compound, symmetry, case, method, result, measured
Sn3GeS4Se4, "P2/m, monoclinic", -, HSE06+D3(BJ), calculated smallest direct gap 1.341 eV, -
CaPb2Te3, "Immm, orthorhombic", uniaxial strain ε = -0.5% along [010], HSE06, calculated smallest direct gap 1.883 eV, -
C16H15, "P-1, triclinic", -, rMGGAC, calculated smallest direct gap 1.145 eV, -
Cs3Rb2AuSbAs, "R3m, rhombohedral", -, AM05, calculated smallest direct gap 1.088 eV, -
ZnLuAlSe4, "I-4, tetragonal", at 1 gigapascals, HSE06, calculated smallest direct gap 2.940 eV; median energy of the optical transitions 5.791 eV, -
Sn3Mg2Se2Te3, "Immm, orthorhombic", under biaxial strain of -1.5% in the (001) plane, OFR2, calculated smallest direct gap 0.497 eV, -
C16H11ClO, "P1, triclinic", under biaxial strain of +1% in the (001) plane, mBEEF, calculated smallest direct gap 2.473 eV, -
Ba2MgSeO6, "Fm-3m, cubic", -, DD-r2SCANH, calculated smallest direct gap 3.409 eV; median energy of the optical transitions 12.22 eV, -
Bi4As2S3, "P-3m1, trigonal", -, HSE06+D3, calculated smallest direct gap 1.201 eV, -
C14H8S2, "P2_1/c, monoclinic", -, evGW0@r2SCAN, calculated smallest direct gap 4.621 eV, "optical gap = 3.25 eV (powder, absorption edge in diffuse reflectance)"
CaBPO5, P3221, -, HSE06, calculated smallest direct gap 7.401 eV; median energy of the optical transitions 15.12 eV, -
CI3F3Ge, "C2/m, monoclinic", -, SOGGA11, calculated smallest direct gap 2.555 eV, -
Ba4AgAuO6, "Cmcm, orthorhombic", at 20 gigapascals, SCAN, calculated smallest direct gap 2.081 eV, -
C2N2, "Pbca, orthorhombic", at 2 gigapascals, PBEsol+D3(BJ), calculated smallest direct gap 4.355 eV, -
ordered W0.25Mo0.75Se2, "P-6m2, hexagonal", -, GW (G0W0 from r2SCAN), calculated smallest direct gap 1.947 eV, -
Sb2Se2Te, "R-3m, rhombohedral", uniaxial strain ε = -1% along [0001], HSE06+D3, "calculated smallest direct gap 0.818 eV; energy relative to the unstrained cell 0.284 meV/atom; uniaxial stress, positive in tension -0.272 GPa", -